Calculated properties

- Nd2FeAlO6 (P2_1/m, #11): r2SCAN+U (remark: 4f moments left out) net moment 0.0 μB per atom
- Au5SeS2 (C2/m, #12): r2SCAN+D4 net moment 0.0 μB per atom
- LaCuO3 (Imma): r²SCAN net moment 0.0 μB per atom
- K3Ag3F13 (P1): r2SCAN+rVV10 (remark: the magnetic order is undecided) net moment 0.1 μB per atom
- RbLi(O2)2 (I-42d): r²SCAN (remark: the magnetic order is undecided) net moment 0.3 μB per atom
- UAu2Bi6 (R-3m, #166): r²SCAN net moment 0.0 μB per atom
- Li7B6 (P-6m2, #187): GGA-PBE net moment 0.0 μB per atom
- KLaNbMoO6 (C2/m, #12): HSE net moment 0.0 μB per atom
- rubidium peroxide (P4_2/mnm, #136): r²SCAN net moment 0.0 μB per atom
- V2NiB2H (P4/mbm, #127): r²SCAN net moment 0.0 μB per atom
- CoNi2B3 (Cmcm): r²SCAN net moment 0.0 μB per atom
- Na5VO4(SO4) (P21): r²SCAN net moment 0.0 μB per atom
- Na3(HSO4)(SO4)·2H2O (P1): r²SCAN net moment 0.0 μB per atom
- MoS2Cl3 (P-1, #2): r2SCAN+U+rVV10 net moment 0.0 μB per atom
- SrSiAs2 (I-42d, #122): r2SCAN+rVV10 net moment 0.0 μB per atom
- mercuric sulfate (C2/c, #15): r2SCANh net moment 0.0 μB per atom
- Fe4Co5Ga (C2/m, #12): r²SCAN net moment 2.0 μB per atom
- η-MgZn2 (P6_3/mmc, #194): GGA-PBE net moment 0.0 μB per atom
- RbNi(SeH)Se (Pnma, #62): r2SCAN+rVV10 net moment 0.0 μB per atom
- RbLi5Se3 (P-3m1, #164): r²SCAN net moment 0.0 μB per atom
- Ba2CrOsO6 (P-6m2, #187): HSE net moment 0.0 μB per atom
- TaMo2B4 (Immm, #71): r²SCAN net moment 0.0 μB per atom
- K2CuFeO4 (R-3m, #166): r2SCAN+U (remark: the magnetic order is undecided) net moment 0.4 μB per atom
- Pd3Bi2 (P-6m2): r²SCAN net moment 0.0 μB per atom
- AcSbAs (Cmce, #64): r2SCAN+rVV10 net moment 0.0 μB per atom
- SrAcTi2O6 (Fm-3m, #225): r2SCAN+U net moment 0.1 μB per atom
- SrCa(SO4)2 (Amm2, #38): r2SCAN+rVV10 net moment 0.0 μB per atom
- Fe3NiAs2 (P4mm): r²SCAN net moment 0.0 μB per atom
- Ba2Pt8Ag2Zn7 (C2/m, #12): r²SCAN net moment 0.0 μB per atom
- EuMg2Sb2 (P-3m1, #164): r²SCAN net moment 0.0 μB per atom [observed: saturation moment per atom 1.4 μB (trigonal CaAl2Si2-type, single crystal, in a saturating field, 1.8 K, isothermal magnetization up to 5.5 T)]
- Lu2RuZn (Fm-3m): GGA-PBE net moment 0.0 μB per atom
- SrPdBi (Pnma, #62): r²SCAN net moment 0.0 μB per atom